Simulation summary

tetragonal ScPO₄ (I4̄, No. 82); revPBE+D3(BJ)-ATM; shear modulus (Hill average) 6.18 GPa; Young's modulus (Hill average) 15.15 GPa; elastic constant C11 24.57 GPa; elastic constant C12 -7.80 GPa; elastic constant C13 6.90 GPa
B2 HgLi; PET-MAD-S 1.6 (machine-learned potential); shear modulus (Hill average) 12.76 GPa; Young's modulus (Hill average) 34.22 GPa; elastic constant C11 42.47 GPa; elastic constant C12 32.68 GPa; elastic constant C44 23.69 GPa; Poisson's ratio (Hill average) 0.341
hexagonal WO3 (P6/mmm); PET-OMat-S (machine-learned potential); shear modulus (Hill average) 110.4 GPa; Young's modulus (Hill average) 272.1 GPa; elastic constant C11 362.2 GPa; elastic constant C12 84.36 GPa; elastic constant C13 24.74 GPa; elastic constant C33 541.9 GPa
rhombohedral ordered Ga₀.₅Al₀.₅As₀.₅Sb₀.₅ (R3m, No. 160); PET-OMat-S+D3(BJ) (machine-learned potential); shear modulus (Hill average) 32.80 GPa; Young's modulus (Hill average) 83.03 GPa; elastic constant C11 110.1 GPa; elastic constant C12 36.52 GPa; elastic constant C13 30.22 GPa; elastic constant C33 117.4 GPa
tetragonal GaAgS₂; LDA; shear modulus (Hill average) 23.09 GPa; Young's modulus (Hill average) 63.14 GPa; elastic constant C11 101.6 GPa; elastic constant C12 72.50 GPa; elastic constant C13 68.48 GPa [experimental value: shear modulus = 19 GPa, Young's modulus = 52 GPa, C11 = 87.9 GPa (tetragonal, single crystal, 298 K), C12 = 58.4 GPa (tetragonal, single crystal, 298 K), C13 = 59.2 GPa (chalcopyrite, Brillouin scattering)]
orthorhombic ordered HfSn₀.₅Si₀.₅O₄ (Imm2, No. 44); MACE-MPA-0 (machine-learned potential); shear modulus (Hill average) 105.7 GPa; Young's modulus (Hill average) 270.2 GPa; highest zone-centre vibration of the computed cell 800.6 cm⁻¹; energy relative to the Cmm2 order -5.776 meV/atom; Poisson's ratio (Hill average) 0.278; longitudinal speed of sound in a polycrystal 6.701 km/s
monoclinic ordered Mg₀.₅Cd₀.₂₅Zn₀.₂₅O (Cm, No. 8); PBEsol; shear modulus (Hill average) 78.41 GPa; Young's modulus (Hill average) 202.0 GPa; highest zone-centre vibration of the computed cell 583.5 cm⁻¹; energy relative to the P4/mmm order -34.45 meV/atom
monoclinic NbTaC (P2/m, No. 10); PET-OMat-S (machine-learned potential); shear modulus (Hill average) 99.35 GPa; Young's modulus (Hill average) 259.3 GPa; highest zone-centre vibration of the computed cell 661.5 cm⁻¹; energy relative to the Pm order 1.078 meV/atom
cubic NaF (Fm3̄m, No. 225), with the lattice vectors of AgF; PBEsol; shear modulus (Hill average) 19.86 GPa; Young's modulus (Hill average) 45.81 GPa; elastic constant C11 40.15 GPa; elastic constant C12 12.94 GPa; elastic constant C44 25.60 GPa [experimental value: unstrained NaF (Fm-3m): shear modulus = 30.7 GPa, Young's modulus = 77 GPa (polycrystal, 298 K), C11 = 97 GPa (295 K), C12 = 24.4 GPa (single crystal, 298 K); unstrained NaF (NaCl type, Fm-3m): C44 = 28.22 GPa (single crystal, 300 K, adiabatic)]
TiTa2NbCo8 (R3m); MACE-MPA-0 (machine-learned potential); shear modulus (Hill average) 73.68 GPa; Young's modulus (Hill average) 199.1 GPa; elastic constant C11 325.5 GPa; elastic constant C12 173.8 GPa; elastic constant C13 168.2 GPa; elastic constant C33 335.5 GPa
Al6N5P (P3m1); PET-OMat-S (machine-learned potential); shear modulus (Hill average) 90.36 GPa; Young's modulus (Hill average) 226.6 GPa; elastic constant C11 263.8 GPa; elastic constant C12 81.79 GPa; elastic constant C13 96.10 GPa; elastic constant C33 311.4 GPa
monoclinic ordered ZrSi₀.₇₅Ge₀.₂₅ (P2/m, No. 10); PET-OMAD-S (machine-learned potential); shear modulus (Hill average) 53.26 GPa; Young's modulus (Hill average) 138.9 GPa
monoclinic ordered AlP₀.₂₅As₀.₇₅ (Pc, No. 7); MACE-MPA-0 (machine-learned potential); shear modulus (Hill average) 37.35 GPa; Young's modulus (Hill average) 98.13 GPa; highest zone-centre vibration of the computed cell 388.0 cm⁻¹; energy relative to the I-42m order 2.687 meV/atom
rock-salt GaN (Fm3̄m, No. 225); PET-OMat-S (machine-learned potential); shear modulus (Hill average) 131.0 GPa; Young's modulus (Hill average) 325.1 GPa; elastic constant C11 308.4 GPa; elastic constant C12 159.0 GPa; elastic constant C44 190.9 GPa; Poisson's ratio (Hill average) 0.240 [experimental value: GaN (P63mc): shear modulus = 120 GPa (isotropic average), Young's modulus = 294 GPa, Poisson's ratio = 0.183 (298 K)]
gray As (R3̄m, No. 166); PBE+D3(BJ); shear modulus (Hill average) 44.67 GPa; Young's modulus (Hill average) 106.2 GPa; energy relative to the Cmce structure -44.67 meV/atom; Poisson's ratio (Hill average) 0.189 [experimental value: Young's modulus = 75.8 GPa]
monoclinic ordered In₁.₅Ga₁.₅N₂Sb (Cm, No. 8); PET-MAD-S 1.6+D3(BJ) (machine-learned potential); shear modulus (Hill average) 28.50 GPa; Young's modulus (Hill average) 77.33 GPa; Poisson's ratio (Hill average) 0.357; longitudinal speed of sound in a polycrystal 4.371 km/s; transverse speed of sound in a polycrystal 2.063 km/s; elastic Debye temperature 265.6 K
hexagonal Al₃LuC₃ (P6₃/mmc, No. 194); PBEsol; shear modulus (Hill average) 145.8 GPa; Young's modulus (Hill average) 340.6 GPa; elastic constant C11 375.1 GPa; elastic constant C12 95.12 GPa; elastic constant C13 69.76 GPa; elastic constant C33 326.9 GPa
monoclinic ordered HfGe₀.₅Si₀.₅O₄ (C2/m, No. 12); SevenNet-l3i5 (machine-learned potential); shear modulus (Hill average) 118.1 GPa; Young's modulus (Hill average) 301.0 GPa; Poisson's ratio (Hill average) 0.275; longitudinal speed of sound in a polycrystal 7.101 km/s; transverse speed of sound in a polycrystal 3.959 km/s; elastic Debye temperature 594.5 K
rutile HfO2 (P42/mnm); PBE; shear modulus (Hill average) 104.4 GPa; Young's modulus (Hill average) 269.4 GPa; energy relative to the P21/c structure 23.72 meV/atom; Poisson's ratio (Hill average) 0.289; longitudinal speed of sound in a polycrystal 6.196 km/s [experimental value: HfO2 (P21/c): shear modulus = 109.2 GPa (powder, sonic resonance at room temperature); HfO2 (phase not stated): Young's modulus = 220 GPa, Poisson's ratio = 0.2]
trigonal Pt₂Co₃Fe (P3m1, No. 156); EAM (force field); shear modulus (Hill average) 53.41 GPa; Young's modulus (Hill average) 147.0 GPa; elastic constant C11 268.3 GPa; elastic constant C12 182.0 GPa; elastic constant C13 146.0 GPa; elastic constant C33 298.1 GPa
monoclinic GaCuI₄ (P2/m, No. 10); PBE+D3(BJ) (remark: doubtful); shear modulus (Hill average) 9.69 GPa; Young's modulus (Hill average) 25.38 GPa; Poisson's ratio (Hill average) 0.309
zinc-blende CuBr; PBE+D3; shear modulus (Hill average) 11.03 GPa; Young's modulus (Hill average) 30.93 GPa; elastic constant C11 60.75 GPa; elastic constant C12 48.91 GPa; elastic constant C44 16.70 GPa [experimental value: C11 = 43.5 GPa, C12 = 34.9 GPa, C44 = 14.7 GPa]
CdS (F-43m), on the lattice of CdSe; PBE; shear modulus (Hill average) 18.03 GPa; Young's modulus (Hill average) 44.36 GPa; elastic constant C11 43.58 GPa; elastic constant C12 19.32 GPa; elastic constant C44 23.52 GPa [experimental value: unstrained CdS (P63mc): shear modulus = 15 GPa, Young's modulus = 42 GPa]
tetragonal MoIrK₂O₆ (P4/mmm, No. 123); PET-OMat-S (machine-learned potential); shear modulus (Hill average) 96.19 GPa; Young's modulus (Hill average) 240.9 GPa; elastic constant C11 303.9 GPa; elastic constant C12 108.7 GPa; elastic constant C13 67.19 GPa; elastic constant C33 366.8 GPa